DFT results

orthorhombic CoNi2IrAl4 [No. 47] / SOGGA / formation energy -0.7 eV/atom
tetragonal CdHgSe2 [No. 122] / r2SCAN / formation energy -0.5 eV/atom
orthorhombic BaScAgTeSe2 [No. 36] / PBEsol / electron effective mass m* 0.66 m_0
Ir7Cd [Fm-3m] / HSE06 / formation energy 0.1 eV/atom
tetragonal SrTiO3 [I4/mcm], +1.2% shear strain between [110] and [001] / PET-MAD-S 1.6 (machine-learned potential) (remark: without LO-TO splitting) / highest phonon wavenumber at q = 0 (without LO–TO splitting) 813 1/cm; vs measured: unstrained SrTiO3 (cubic perovskite, Pm-3m): highest zone-centre phonon = 546 cm⁻¹ (earlier experimental reports)
monoclinic KRb3AuICl2 [No. 6] / SOGGA (remark: doubtful: it includes the strain energy of another functional's geometry) / mixing enthalpy with respect to P2/m Rb4AuICl2 and P2/m K4AuICl2 1.024 meV/atom
tetragonal Nb2S [No. 129], +3% uniaxial strain parallel to [110] / HSE06+D3(BJ) / calculated E_gap 0.0 eV
rhombohedral La3Au3SbAs2H3 [No. 146] / HSE06 / frequency of the lowest Γ-point optical mode (negative values denote imaginary frequencies) 53.12 1/cm
ZnAlAsS [R3m], -1.2% biaxial strain in the (0001) plane / PBEsol+D3(BJ) / calculated E_g (direct) 1.221 eV
orthorhombic Ti2AuB2 [No. 65] / r²SCAN+SOC / formation energy -0.8 eV/atom
half-Heusler TiIrSb / AK13 / mean electronic dielectric constant ε_∞ 16.84 / long-wavelength index of refraction (isotropic average) 4.103 / double refraction (n_e − n_o) 0.000
rhombohedral Al2B3N5 [No. 160], -2.25% (0001) biaxial strain, out-of-plane dimension fixed / HSE06 / calculated E_gap 3.7 eV